Calculated properties

## In$_{3}$Hg$_{3}$As$_{2}$PSe$_{3}$ (Cm, monoclinic)
HISS+SOC results
V/N: 27.6 Å³/atom

## PdGe (P213)
optB88-vdW results
electronic density of states near the Fermi level (within about 0.2 eV): 0.245 states/eV per atom

## barium iridium rhodium oxide BaIrRhO$_{6}$ (P312, trigonal), +1% axial strain in the [0001] direction
rev-vdW-DF2 results
electronic density of states near the Fermi level (within about 0.2 eV): 0.664 states/eV per atom

## manganese cadmium zinc oxide Mn$_{2}$CdZnO$_{4}$ (I$\bar{4}$2m, tetragonal), fixed Mg$_{2}$CdZnO$_{4}$ cell
TASK results
electronic density of states near the Fermi level (within about 0.2 eV): 0.048 states/eV per atom
spin polarization around the Fermi energy: 100 %
largest local magnetic moment (spin contribution): 4.521 μ_B

## AgCNSe (Pnnm, orthorhombic)
r2SCAN meta-GGA results
average electron effective mass: 0.52 m_0

## V-Co-Al compound VCo$_{2}$Al (Fm$\bar{3}$m, cubic)
r2SCAN+rVV10 results
electronic density of states near the Fermi level (within about 0.2 eV): 0.305 states/eV per atom
avg. Fermi velocity v$_{F}$: 3.291 10⁵ m/s
spin polarization around the Fermi energy: 98.21 %
largest local magnetic moment (spin contribution): 1.109 μ_B
experiment: ordered moment 0.92 μB (for Co)

## V-Fe compound V$_{2}$Fe (C2/c, monoclinic), fixed Mn$_{2}$Fe cell
GGA-PBEsol results
nearest-neighbor distance averaged over all atoms: 2.203 Å
average V-site bond length (12 nearest neighbors): 2.453 Å

## nickel gallium silicide Ni$_{3}$GaSi$_{2}$ (P6/mmm, hexagonal)
DFT-LDA results
ΔE$_{f}$: -0.51 eV atom⁻¹

## ordered HgSe$_{0.2}$Te$_{0.8}$ (I$\bar{4}$, tetragonal)
PET-OMAD-S (machine-learned potential) results
ΔE$_{f}$: -0.15 eV atom⁻¹

## strontium hafnium fluoride SrHfF$_{6}$ (R$\bar{3}$m, rhombohedral)
SevenNet-0 (machine-learned potential) results
remark: without LO-TO splitting
highest optical phonon frequency at Γ: 609 cm-1

## ordered PdIn$_{0.5}$Al$_{0.5}$ (P4/mmm, tetragonal)
HISS results
theoretical energy band gap: 0.00 eV

## hafnium zirconium oxide HfZrO (P3m1, trigonal)
GGA-PBEsol results
incompressibility: 182 GPa